With PET-OMat-S (machine-learned potential), we obtain for ReW3 [Immm] a volume of 15.9 Å³ per atom.

Calculations on Al3NP2 [P3m1] ((0001) plane strained biaxially by +3%) with PBE yield a volume of 18.0 Å³ per atom.

With MACE-MPA-0 (machine-learned potential), we obtain for ZrHfAs4 [Pmn2_1] ((100) plane strained biaxially by +3%) a volume of 19.8 Å³ per atom.

Calculations on TiSiC2 [P3m1] with PET-OMat-S (machine-learned potential) yield a volume of 11.9 Å³ per atom.

Calculations on Mg2STe [P3m1] with PBEsol yield a volume of 27.5 Å³ per atom.

With LDA, we obtain for rock salt CaO [Fm-3m] a volume of 13.1 Å³ per atom. As measured, it has a volume of 13.92 Å³/atom (300 K, diffraction).

With PET-OMAD-S (machine-learned potential), we obtain for α-NaOH [Cmcm] (-0.5% uniaxial strain along [100]) (remark: doubtful: it relaxed to a cell whose proportions differ from the given one's by over 8%) a volume of 10.3 Å³ per atom. In the lab, unstrained NaOH (P21/m) shows a volume of 10.98 Å³/atom (diffraction).

Calculations on wurtzite HgS [P6_3mc] with PBE yield a volume of 27.2 Å³ per atom. When HgS (F-43m) is measured, the volume is 25.05 Å³/atom (diffraction).

With PBEsol, we obtain for Pb3ZrTi2O9 [Cmmm] (at 3 GPa) a volume of 12.6 Å³ per atom.

With PET-OMat-S (machine-learned potential), we obtain for MnCdTe2 [P3m1] (remark: not the ground state) a volume of 34.1 Å³ per atom.

With r2SCAN, we obtain for W2TiMoO8 [Cm] a volume of 11.1 Å³ per atom.

Calculations on TaNbN2 [P3m1] with MACE-MPA-0 (machine-learned potential) yield a volume of 10.8 Å³ per atom.